Calculated properties

Experiment gives CsCl (Pm-3m) a bulk modulus of 18.2 GPa (CsCl type). PBEsol, Reuss's bound at 300 K predicts that α-caesium chloride has a Reuss bulk modulus at 300 K by PBEsol of 14.6 GPa.
In the lab, ScBO3 (R-3c) shows a bulk modulus of 166 GPa (synchrotron powder XRD in a diamond anvil cell at room temperature). PBEsol, Reuss's bound at 300 K predicts that calcite-type ScBO3 in R-3c has a Reuss bulk modulus at 300 K by PBEsol of 160 GPa.